Computed values

When Hg2AgAlTe4 (No. 121) is calculated with DFT (PBEsol) (remark: doubtful: the gap is so narrow that the bands may be crossed or inverted), the calculated smallest direct gap is 0.125 eV.

When NaLiGa2Te4 (No. 82) is calculated with DFT (PBEsol), the calculated smallest direct gap is 1.617 eV.

We ran hybrid DFT (HSE06) on In3As2Sb (No. 44) and found that its calculated smallest direct gap is 0.157 eV.

When MgCdZn3Se5 (R3m) is calculated with r2SCAN+D3(BJ), the calculated smallest direct gap is 1.638 eV.

When RbLiMg3O4 (No. 8) is calculated with BEEF-vdW, the calculated smallest direct gap is 3.535 eV.

We ran DFT (r2SCAN) on CsKLi4AsP (Pmm2) and found that its calculated smallest direct gap is 1.095 eV.

When α-ZnP2 (No. 96) (+3% shear strain between [001] and [100]) is calculated with hybrid DFT (HSE06), the calculated smallest direct gap is 2.323 eV. When unstrained ZnP2 (P41212) is measured, the smallest direct gap is 2.46 eV (optical spectra).

When SnSi2 (No. 119) (+2% biaxial strain in the (001) plane) is calculated with B3LYP, the calculated smallest direct gap is 1.347 eV.

When Pb4GeS4Se (R3m) (on the lattice of Pb4SnS4Se) is calculated with hybrid DFT (HSE06), the calculated smallest direct gap is 1.006 eV.

We ran PBE0 on CaClI (C2/m) and found that its calculated smallest direct gap is 6.291 eV.

When ScYN2 (No. 99) is calculated with hybrid DFT (HSE06), the calculated smallest direct gap is 0.995 eV.

We ran evGW0@r2SCAN on CsLaIn2Br6 (No. 146) and found that its calculated smallest direct gap is 5.482 eV.

When Sc2InN3 (No. 71) is calculated with DFT (r2SCAN), the calculated smallest direct gap is 2.085 eV.

When GaAl2P2Sb (No. 44) is calculated with evGW0@r2SCAN, the calculated smallest direct gap is 1.715 eV.

When BaHfF6 (No. 166) is calculated with hybrid DFT (HSE06), the calculated smallest direct gap is 9.251 eV.

We ran hybrid DFT (HSE06) on KCa2InCl6 (No. 146) and found that its calculated smallest direct gap is 4.692 eV.

When Ga7PAs6 (No. 160) is calculated with r2SCAN+D4, the calculated smallest direct gap is 1.182 eV.

When LiBeSb (No. 186) is calculated with r2SCAN0, the calculated smallest direct gap is 2.486 eV.

We ran HSEsol on Ga6P3SbAs2 (No. 8) and found that its calculated smallest direct gap is 0.937 eV.

When Be3Cd5S8 (No. 160) is calculated with hybrid DFT (HSE06), the calculated smallest direct gap is 2.643 eV.

When TiO2-II is calculated with DFT (r2SCAN), the calculated smallest direct gap is 3.081 eV. Experiment gives TiO2 (anatase, I41/amd) a smallest direct gap of 3.98 eV (experiment quoted from earlier work).

When Cs3RbTe2 (No. 115) (at 0.5 GPa) is calculated with HSEsol, the calculated smallest direct gap is 2.557 eV.

When Ag3AsS4 (No. 121) is calculated with r2SCAN+SOC, the calculated smallest direct gap is 0.764 eV.

When marcasite FeS2 (Pnnm) (at 2 GPa) is calculated with B1WC, the calculated smallest direct gap is 2.818 eV.